When As4 Be1 Si2 Zn1 in I-4, #82 is calculated with HSEsol, the calculated width of the largest electronic gap close to E_F is 1.706 eV and the calculated E_gap (HOMO-LUMO) is 1.706 eV. When the Zn_{Mn} defect in Ca3 Mn1 Ni1 O6 in R-3c, #167 (1 in 4) is calculated with BEEF-vdW (remark: not the ground state), the calculated width of the largest electronic gap close to E_F is 0.954 eV and the calculated E_gap (HOMO-LUMO) is 0.000 eV. When Al3 As1 P2 in P2_1, #4 is calculated with SOGGA11, the calculated width of the largest electronic gap close to E_F is 1.529 eV and the calculated E_gap (HOMO-LUMO) is 1.529 eV. We ran HSEsol on ordered Mg0.125Zn0.875S in P3m1, #156 and found that its calculated width of the largest electronic gap close to E_F is 3.393 eV and its calculated E_gap (HOMO-LUMO) is 3.393 eV. Experiment gives undoped HgO (Pnma) a band gap of 1.9 eV (powder). We ran PBE0 on the Pb_{Hg} defect in hexagonal mercuric oxide (1 in 12) and found that its calculated width of the largest electronic gap close to E_F is 2.550 eV and its calculated E_gap (HOMO-LUMO) is 2.550 eV. When rhombohedral strontium uranate is calculated with HSE06 hybrid DFT, the calculated width of the largest electronic gap close to E_F is 3.618 eV and the calculated E_gap (HOMO-LUMO) is 3.618 eV. When the Ge_{In} defect in Ga1 In1 Li2 S4 in I-4, #82 (1 in 4) is calculated with HSE06 hybrid DFT (remark: doubtful: the moment doesn't fit the electron count, so bands are partly filled on this k-mesh), the calculated width of the largest electronic gap close to E_F is 2.127 eV, the calculated E_gap (HOMO-LUMO) is 0.000 eV, the total spin moment per cell is 0.503 μB and the maximum spin magnetic moment on a single atom is 0.097 μB. In experiments on undoped MgTe (β, wurtzite, P63mc), the band gap is 3.49 eV (direct). We ran HSE06 hybrid DFT on the Cr_{Mg} defect in wurtzite magnesium telluride in P6_3mc, #186 (1 in 18) and found that its calculated width of the largest electronic gap close to E_F is 1.664 eV, its calculated E_gap (HOMO-LUMO) is 1.664 eV, its total spin moment per cell is 4 μB and its maximum spin magnetic moment on a single atom is 3.787 μB. When Al5 As7 Ga2 in R3m, #160 is calculated with DFT (PBEsol), the calculated width of the largest electronic gap close to E_F is 1.140 eV and the calculated E_gap (HOMO-LUMO) is 1.140 eV. We ran rVV10 on Hf1 Pt2 S8 Sn1 in P1, #1 and found that its calculated width of the largest electronic gap close to E_F is 0.666 eV and its calculated E_gap (HOMO-LUMO) is 0.666 eV. We ran HSE06 hybrid DFT on Cd2 S1 Se2 Zn1 in Pm, #6 and found that its calculated width of the largest electronic gap close to E_F is 1.736 eV and its calculated E_gap (HOMO-LUMO) is 1.736 eV. Measurements on undoped SiO2 (P42/mnm) find an optical gap of 8.75 eV (single crystal, 290 K, optical absorption threshold). We ran HSE03 on the As_{Si} defect in stishovite (silica) in P4_2/mnm, #136 (1 in 8) (remark: doubtful: a missing or small moment may come from starting with too little spin, or none) and found that its calculated width of the largest electronic gap close to E_F is 3.103 eV, its calculated E_gap (HOMO-LUMO) is 0.000 eV, its total spin moment per cell is 0.000 μB and its maximum spin magnetic moment on a single atom is 0.000 μB. We ran AM05 on the neutral V_{P} defect (site 2 of 4) in As1 Ga2 In3 P4 in Cm, #8 (30-atom cell) and found that its calculated width of the largest electronic gap close to E_F is 0.681 eV and its calculated E_gap (HOMO-LUMO) is 0.000 eV. Measurements on ZnTe (phase not stated) find a band gap of 2.25 eV (direct, mainly room-temperature values). When ZnTe (zinc telluride) in P6_422, #181 is calculated with M06-SX, the calculated width of the largest electronic gap close to E_F is 1.381 eV and the calculated E_gap (HOMO-LUMO) is 1.381 eV. We ran r2SCAN+D3(BJ) on Cs1 H1 Na1 P1 in P3m1, #156 and found that its calculated width of the largest electronic gap close to E_F is 1.498 eV and its calculated E_gap (HOMO-LUMO) is 1.498 eV. We ran DFT (PBEsol) on Se substituting for As (site 2 of 4) in Ga3Al4As7 in Imm2 (1 in 14) and found that its calculated width of the largest electronic gap close to E_F is 0.975 eV and its calculated E_gap (HOMO-LUMO) is 0.000 eV.